Simulation summary

HSE06 hybrid DFT predicts that a neutral Te monovacancy (next to 4 Cd) in PbCd3Se2Te2 [Pm, #6] (32-site supercell) has an average outward displacement of the defect's nearest neighbors of -0.204 angstrom and a greatest distance moved by any host atom of 0.924 angstrom. r2SCAN meta-GGA predicts that a sheet of SnS [Cmc21] (5 layers) has a calculated Eg of 1.31 eV. Measurements on SnS (orthorhombic monolayer, Pnma) find an optical gap of 1.4 eV (monolayer, UV-visible absorption). DFT (PBEsol) predicts that Rb2UO4 [I4/mmm, #139] has a calculated largest gap near EF of 1.944 eV and a calculated electronic gap between occupied and empty levels of 1.944 eV. vdW-DF2 predicts that Cr substituting for Si in SrSiO3 [Pm-3m] (1 in 8) has a total magnetic moment per cell of 1.998 μ_B and a largest local spin magnetic moment μ_spin of 1.974 μ_B. PET-MAD-S 1.6 (machine-learned potential) gives the (11-20) surface of La2RuSi [R3m] (10.4 Å film) a surface energy of 0.99 J m-2. r2SCAN meta-GGA predicts that the (100) surface of Ru2NiCuAl4 [I4mm] (10.0 Å film) has a surface energy of 2.10 J m-2. HSE06 hybrid DFT gives a Ca2Ti2SnO8(110) slab [C2/m, #12] (15.8 Å thick film) a calculated Eg of 4.66 eV. HSE06 hybrid DFT gives a VHf2NbC4(010) slab [C2/m, #12] (4.7 Å thick film) (remark: doubtful: it includes the strain energy of another functional's geometry) a surface energy of 3.56 J m-2.